DFT results

When unstrained CuSbS2 (Pnma) is measured, the volume is 20.70 Å³/atom (diffraction). When chalcostibite CuSbS₂ (under uniaxial strain of -1.2% in the [010] direction) is calculated with HSE06, the volume is 20.8 Å³/atom. We ran rVV10 on C₁₀H₁₂As₂O₄ [P1̄, no. 2] and found that its volume is 10.7 Å³/atom. When MgIrSrBa [R3m, no. 160] is calculated with MACE-MPA-0 (machine-learned potential), the volume is 36.6 Å³/atom. We ran PBEsol on GaNi₄Pt₄ [I4/mmm, no. 139] and found that its volume is 12.8 Å³/atom. We ran PBEsol on IrCuNi [Imma, no. 74] (at a pressure of 4.5 GPa) and found that its volume is 11.6 Å³/atom. We ran PET-OMat-S (machine-learned potential) on AlRuCo₃Ti₃ [C222₁, no. 20] and found that its volume is 13.3 Å³/atom. When Xe [Im3̄m, no. 229] is calculated with LDA, the volume is 50.9 Å³/atom. We ran PBEsol on BiZnMgSbN₄ [Pc, no. 7] (biaxially strained by +2% in the (001) plane) and found that its volume is 14.9 Å³/atom. We ran rigid-ion Morse (force field) on NiAs-type BaO (biaxially strained by -3% in the (101̄0) plane) and found that its volume is 20.2 Å³/atom. We ran SG4 on Sn₄AuP₂ [C2/m, no. 12] and found that its volume is 23.7 Å³/atom. Experimentally, unstrained CV2 (Pbcn) has a volume of 10.99 Å³/atom (diffraction). When CV₂ [P3̄m1, no. 164] (under uniaxial strain of +2.4% in the [0001] direction) is calculated with r2SCAN, the volume is 10.9 Å³/atom. When Hg₂Be₃S₃Te₂ [I4̄m2, no. 119] is calculated with HSE06, the volume is 21.7 Å³/atom.